Simulation summary

[PET-OMat-S (machine-learned potential)] KMgNbO6W in No. 216: cell volume per atom = 13 A^3/atom
[SevenNet-0 (machine-learned potential)] CoFe4 in No. 69, +1% equibiaxial strain in (001) (remark: doubtful: it relaxed to a cell whose proportions differ from the given one's by over 8%): cell volume per atom = 11 A^3/atom
[DFT-PBE] C3Ta2V in No. 164: cell volume per atom = 11 A^3/atom
[DFT-PBEsol] CdNi3O4 in C2/m: cell volume per atom = 10 A^3/atom
[GFN1-xTB (tight binding)] NbS2Se2W in No. 6: cell volume per atom = 17 A^3/atom
[MACE-MPA-0 (machine-learned potential)] HgMgS3Zn in No. 156, -1.6% equibiaxial strain in (0001): cell volume per atom = 23 A^3/atom
[DFT-PBEsol] MnSeTeZn in No. 6: cell volume per atom = 20 A^3/atom
[vdW-DF-cx] C4Ti2VZr in No. 47, -1.2% equibiaxial strain in (001): cell volume per atom = 10 A^3/atom
[PET-OMat-S (machine-learned potential)] Ti6GaSb in P-6m2, at 10 GPa: cell volume per atom = 16 A^3/atom
[PET-OMat-S (machine-learned potential)] InBAs2 in P3m1: cell volume per atom = 21 A^3/atom
[DFT-r2SCAN] Ge5P8Si in No. 6: cell volume per atom = 23 A^3/atom
[DFT-PBE] Nb3Te5Se in Cm: cell volume per atom = 25 A^3/atom
[PBE+D3] Cd2MgS4Zn in No. 17: cell volume per atom = 23 A^3/atom
[PBE+D3(BJ)-ATM] dhcp Al, P63/mmc before relaxation: cell volume per atom = 16 A^3/atom; vs measured: Al (Fm-3m): volume 16.41 Å³/atom (diffraction)
[DFT-PBEsol] LaYGa2O6 in P4/mmm: cell volume per atom = 11 A^3/atom
[MACE-MPA-0 (machine-learned potential)] AlO4Ta in No. 12: cell volume per atom = 12 A^3/atom; vs measured: volume 11.73 Å³/atom (diffraction)
[DFT-PBEsol] C2SiSn in No. 160, +1.6% equibiaxial strain in (0001): cell volume per atom = 13 A^3/atom
[PET-OMat-S (machine-learned potential)] C4GeSi4Sn in No. 44, +1.5% equibiaxial strain in (001): cell volume per atom = 14 A^3/atom
[DFT-PBE] Cl3N3Ni2Sc2 in No. 187: cell volume per atom = 15 A^3/atom
[PET-OMAD-S (machine-learned potential)] Hf2N4TiZr in No. 8, +1.5% equibiaxial strain in (010): cell volume per atom = 11 A^3/atom
[PET-OMat-S (machine-learned potential)] rutile TiO2 in P42/mnm, +1.5% biaxial strain in the (100) plane: cell volume per atom = 11 A^3/atom; vs measured: unstrained TiO2 (P42/mnm): volume 10.41 Å³/atom (diffraction)
[Stillinger-Weber (force field)] CdHgSe2 in R3m: cell volume per atom = 28 A^3/atom
[EAM (force field)] Al2CoZr6 in No. 189, +4.5% axial strain in the [11-20] direction (remark: doubtful: it relaxed to a cell whose proportions differ from the given one's by over 8%): cell volume per atom = 21 A^3/atom
[rVV10] BiClTe in No. 186, -0.75% axial strain in the [0001] direction: cell volume per atom = 33 A^3/atom